DFT-HSE06 run on Ta2SiC (P63/mmc) finished: frequency of the lowest Γ-point optical mode (negative values denote imaginary frequencies) = 86.66 1/cm
DFT-r2SCAN run on TiSiC2 (P-4m2), under an applied pressure of 1.5 GPa finished: volume strain εV = -0.769 %
MEAM (force field) run on Cr3Si-type Ti3Pt, under an applied pressure of 4.5 GPa finished: frequency of the lowest Γ-point optical mode (negative values denote imaginary frequencies) = 109.5 1/cm
PET-OMat-S (machine-learned potential) run on orthorhombic zinc monoarsenide, under an applied pressure of 16 GPa finished: cell volume per atom = 16.9 Å³/atom [observed: ZnAs (Pbca) at ambient pressure: volume = 19.49 Å³/atom (300 K, diffraction)]
MACE-MPA-0 (machine-learned potential) run on Ti4Fe (I4/m), biaxially strained by +0.8% in the (001) plane (remark: without LO-TO splitting) finished: ω_max(Γ) = 224 1/cm
DFT-r2SCAN run on BaSrPtI (P21/m) finished: frequency of the lowest Γ-point optical mode (negative values denote imaginary frequencies) = 38.17 1/cm
DFT-PBEsol run on ZrNi2Si2 (I4/mmm) finished: enthalpy of formation = -0.90 eV atom⁻¹
DFT-PBEsol run on SrZn2N2 (P-3m1) finished: enthalpy of formation = -0.39 eV atom⁻¹
r²SCAN-L run on Be2Si2PSb3 (C2) finished: cell volume per atom = 22.3 Å³/atom
DFT-PBEsol run on ZrNi6Al (P4/mmm), +3% biaxial strain in the (110) plane, other dimensions held finished: frequency of the lowest Γ-point optical mode (negative values denote imaginary frequencies) = 126.2 1/cm
r²SCAN+rVV10 run on WMoS4 (P-6m2), -2% [11-20] uniaxial strain finished: strain energy = 5.545 meV atom⁻¹, uniaxial stress (+ tensile, − compressive) = -4.952 GPa
PET-OMat-S (machine-learned potential) run on AgAuSn2 (P4/mmm) finished: frequency of the lowest Γ-point optical mode (negative values denote imaginary frequencies) = 30.40 1/cm
DFT-HSE06 run on B3 beryllium telluride, under +2.25% shear between [110] and [001] finished: computed band gap = 2.60 eV [observed: unstrained BeTe (zinc blende, F-43m): band gap = 2.8 eV (300 K, indirect, optical reflection)]
DFT-r2SCAN run on Sc2In3N5 (Imm2) finished: cell volume per atom = 15.1 Å³/atom
r²SCAN+rVV10 run on MgScNi (I4mm) finished: enthalpy of formation = -0.22 eV atom⁻¹
DFT-PBEsol run on MgSO4 (magnesium sulphate) (Cmcm), under an applied pressure of 2.5 GPa finished: elastic-constant Debye temperature TD = 633.4 K
DFT-PBEsol run on TaNb3Mo2C3 (P3m1) finished: cell volume per atom = 13.2 Å³/atom
DFT-r2SCAN run on Ca3Cu2Zn2P4 (P-3m1), -4.5% [0001] uniaxial strain finished: length of lattice vector a = 4.046 Å, lattice constant c = 14.02 Å, ρ_calc = 4.195 g/cm³, average nearest-neighbor distance ⟨dNN⟩ = 2.530 Å, shortest Zn–X distance (X in the first shell) = 2.431 Å, maximum distance from Zn to its first-shell neighbors = 2.463 Å [observed: unstrained Ca3Cu2Zn2P4 (P-3m1): a = 4.034, c = 14.604 Å (diffraction)]
DFT-r2SCAN run on Sc2SnS (R-3m) finished: cell volume per atom = 20.9 Å³/atom
DFT-r2SCAN run on Li2AlGaI8 (C2), +1.5% [001] uniaxial strain finished: maximum distance from Li to its first-shell neighbors = 2.797 Å, ⟨ε⊥⟩ = -0.347 %
HISS run on PNO2H6 (C2/m) finished: computed band gap = 0.00 eV
OFR2 run on NbMo2C2 (R-3m) finished: enthalpy of formation = -0.34 eV atom⁻¹
PET-MAD-S 1.6 (machine-learned potential) run on NaScS2 (R3m) (remark: without LO-TO splitting) finished: ω_max(Γ) = 352 1/cm
MACE-MPA-0+D3(BJ) (machine-learned potential) run on Ag2ZnTiS3Te (Cm) finished: bulk elastic modulus = 51 GPa
r²SCAN50 run on SnGe3Se8 (P-4) finished: computed band gap = 4.62 eV
vdW-DF-C09 run on WO3 (tungsten(VI) oxide) (P-421m) finished: cell volume per atom = 14.0 Å³/atom [observed: WO3 (P21/c): volume = 13.24 Å³/atom (diffraction)]
DFT-PBEsol run on NbIrCo4 (F-43m) finished: enthalpy of formation = -0.18 eV atom⁻¹
DFT (LDA) run on In3GaPAs3 (R3m) finished: cell volume per atom = 25.4 Å³/atom
DFT-PBEsol run on Mg4RhAg (P4/mmm), under an applied pressure of 4.5 GPa finished: frequency of the lowest Γ-point optical mode (negative values denote imaginary frequencies) = 76.74 1/cm
optB86b-vdW run on Al3BP3As (Pmm2), biaxially strained by +1.5% in the (001) plane finished: strain energy = 3.760 meV atom⁻¹, mean biaxial stress (tension positive) = 2.119 GPa
DFT-PBEsol run on GeTiO4 (Cc), (100) biaxial strain, ε∥ = +2%, ε⊥ = 0 finished: computed band gap = 4.32 eV
DFT-r2SCAN run on Y3Ag2AuCu3In3 (Imm2) finished: ρ_calc = 8.575 g/cm³, average nearest-neighbor distance ⟨dNN⟩ = 2.898 Å, length of lattice vector a = 4.801 Å, length of lattice vector b = 14.43 Å, lattice constant c = 6.789 Å, mean separation ⟨d⟩ between silver and its 8 closest neighbors = 2.947 Å